* rhombohedral Ru2Co3Si10 (space group R-3m, #166), under an applied pressure of 5 GPa: GGA-PBEsol electronic density of states near the Fermi level (within about 0.4 eV) 0.347 states/eV per atom
* PtSeBr (space group C2/m): HSE06 hybrid DFT calculated energy band gap 2.10 eV
* orthorhombic ordered ZrI2.5Br0.5 (space group Amm2, #38), with the lattice vectors of Zr2I5Cl: r2SCAN+D3(BJ) (remark: doubtful: a control may not isolate what it is meant to, or may not be quite as described) bulk modulus B 12 GPa
* rhombohedral Bi2S3 (space group R-3c, #167): MACE-MPA-0 (machine-learned potential) single-crystal elastic constant C44 15.24 GPa, Poisson's ratio (Hill) 0.397, longitudinal sound speed in the polycrystalline material 2.832 km/s, polycrystalline shear wave velocity 1.169 km/s, θD from the mean sound velocity 129.2 K [expt.: Bi2S3 (Pnma): longitudinal speed of sound = 2.864 km/s, transverse speed of sound = 1.6 km/s]
* monoclinic C10H8N2S2 (space group P21/c, #14), under an applied pressure of 3 GPa: PBEsol+D3(BJ) calculated min. direct gap 2.773 eV
* tetragonal SrCu2O2 (space group I41/amd, #141), +0.75% uniaxial strain parallel to [110]: r2SCAN meta-GGA hole eff. mass (directional harmonic avg.) 0.787 m₀, E_strained − E_unstrained 0.103 meV atom⁻¹, longitudinal stress in uniaxial tension (+) or compression (−) 0.421 GPa
* triclinic Mg2Ag3PdAl4 (space group P1, #1), +0.8% uniaxial strain parallel to [100]: PET-MAD-S 1.6 (machine-learned potential) (remark: doubtful) E_strained − E_unstrained 0.359 meV atom⁻¹, longitudinal stress in uniaxial tension (+) or compression (−) 0.830 GPa
* tetragonal SrRh2SiGe (space group P4/nmm, #129): HISS (remark: doubtful) electronic density of states near the Fermi level (within about 0.2 eV) 0.370 states/eV per atom
* trigonal GaBiSe2Te (space group P3m1, #156), (0001) plane strained biaxially by +1.6%: mBEEF electronic density of states near the Fermi level (within about 0.2 eV) 0.042 states/eV per atom
* rhombohedral Sr4Pd2Au (space group R-3m, #166), R-3m ordered phase, 100% dissimilar pairs: MS-PBEl electronic density of states near the Fermi level (within about 0.4 eV) 0.553 states/eV per atom
* orthorhombic Ba3RuO5 (space group Immm, #71): vdW-DF-C09 calculated energy band gap 0.00 eV
* rhombohedral ordered Mg0.2Zn0.8S0.6Se0.4 (space group R3m, #160): DFT-LDA electron effective mass m* 0.14 m₀
* monoclinic HfNb4 (space group C2/m, #12), with the lattice vectors of TiNb4: DFT-LDA electronic density of states near the Fermi level (within about 0.2 eV) 1.373 states/eV per atom
* rhombohedral ordered Cd0.4Hg0.6S0.6Se0.4 (space group R-3m, #166), with the lattice vectors of Cd2Pb3S3Se2: r2SCAN meta-GGA calculated energy band gap 0.00 eV
* rhombohedral Ga4NAs2P (space group R3m, #160), under an applied pressure of 5 GPa: r2SCAN meta-GGA lattice parameter a 3.719 Å, c-axis lattice parameter 36.58 Å, D_calc 5.387 g/cm^3, mean distance to the closest neighbouring atom 2.211 Å, minimum first-shell coordination distance d_min of As 2.336 Å, distance from As to its farthest first-shell neighbor 2.401 Å
* tetragonal FePt5Zn4 (space group P4/mmm, #123): MACE-MPA-0 (machine-learned potential) atomic volume 14.5 Å³/atom